When Nb2Au (space group C2/m) is calculated with HISS, the cell volume per atom is 18 Å³ per atom. We ran BEEF-vdW on Ta2W3CrN6 (space group C2/m) and found that its cell volume per atom is 10 Å³ per atom. When monoclinic LaIn₂BiSe₄ (space group P2/m, monoclinic) (biaxial ε_∥ = -2.4%, (010) plane) is calculated with MACE-MPA-0 (machine-learned potential), the cell volume per atom is 31 Å³ per atom. We ran PET-OMAD-S (machine-learned potential) on monoclinic NiSe₂ (space group C2/m, monoclinic) (biaxial ε_∥ = +3.6%, (001) plane) and found that its cell volume per atom is 18 Å³ per atom. In experiments on unstrained NiSe2 (Pa-3), the volume is 17.67 Å³/atom (diffraction). We ran SevenNet-0 (machine-learned potential) on orthorhombic FePtPd₃Mn₃ (space group Pmm2, orthorhombic) (remark: not the ground state) and found that its cell volume per atom is 14 Å³ per atom. We ran DFT-PBEsol on tetragonal CoFeAs (space group P4/nmm, tetragonal) and found that its cell volume per atom is 12 Å³ per atom. When WPtS4 (space group P-3m1) is calculated with r2SCAN+rVV10, the cell volume per atom is 19 Å³ per atom. When MgLuCu2 (space group Amm2) is calculated with MACE-MPA-0 (machine-learned potential), the cell volume per atom is 19 Å³ per atom. When trigonal ZrP₂O₆H₂ (space group P3̄m1, trigonal) (biaxial ε_∥ = +1.6%, (0001) plane) is calculated with r2SCAN+D3(BJ), the cell volume per atom is 12 Å³ per atom. Experiment gives unstrained ZrP2O6H2 (P-3m1) a volume of 12.89 Å³/atom (diffraction). We ran PET-OMat-S (machine-learned potential) on hcp Ta and found that its cell volume per atom is 19 Å³ per atom. In experiments on Ta (P-421m), the volume is 18.34 Å³/atom (diffraction). We ran PET-OMat-S (machine-learned potential) on tetragonal CoNiIn₁₂ (space group I4/mmm, tetragonal) (biaxial ε_∥ = -0.75%, (110) plane) and found that its cell volume per atom is 24 Å³ per atom. We ran DFT-PBEsol on orthorhombic ScBi₂Sb (space group Cmc2₁, orthorhombic) and found that its cell volume per atom is 26 Å³ per atom. We ran rVV10 on C12H14Cl2N2O8 (space group P-1) (at 3 GPa) and found that its cell volume per atom is 9 Å³ per atom. In experiments on C12H14Cl2N2O8 (P-1) at ambient pressure, the volume is 10.17 Å³/atom (120 K, diffraction). When monoclinic NaSnF₂Br (space group P2₁/m, monoclinic) is calculated with DFT-PBEsol, the cell volume per atom is 20 Å³ per atom. We ran PET-OMat-S (machine-learned potential) on Ca2VInAl2S8 (space group P-42m) and found that its cell volume per atom is 23 Å³ per atom. We ran DFT-PBEsol on Al2SSe2 (space group Cc) (+0.5% uniaxial strain along [001]) and found that its cell volume per atom is 24 Å³ per atom. When Ag2SnBiTe4 (space group Cmmm) is calculated with DFT-r2SCAN, the cell volume per atom is 29 Å³ per atom. When monoclinic Ag₂HgSiSe₂Te₂ (space group Pm, monoclinic) is calculated with DFT-r2SCAN, the cell volume per atom is 29 Å³ per atom. When monoclinic Sr₂CaBr₆ (space group C2/m, monoclinic) is calculated with PET-OMat-S+D3(BJ) (machine-learned potential), the cell volume per atom is 34 Å³ per atom. We ran vdW-DF-cx on BaMn2Sn2 (space group I4/mmm) and found that its cell volume per atom is 25 Å³ per atom. When WO3 (space group R-3c) is calculated with PET-MAD-S 1.6 (machine-learned potential), the cell volume per atom is 13 Å³ per atom. In experiments on WO3 (P21/c), the volume is 13.24 Å³/atom (diffraction). We ran DFT-PBEsol on orthorhombic CoReSe₄ (space group Cmmm, orthorhombic) and found that its cell volume per atom is 19 Å³ per atom. When rhombohedral Co₂Cu₃ (space group R3̄m, rhombohedral) is calculated with DFT-PBEsol, the cell volume per atom is 11 Å³ per atom. We ran DFT-HSE06 on orthorhombic Sc₂S₂Te (space group Immm, orthorhombic) (biaxial ε_∥ = +1.5%, (001) plane) and found that its cell volume per atom is 26 Å³ per atom.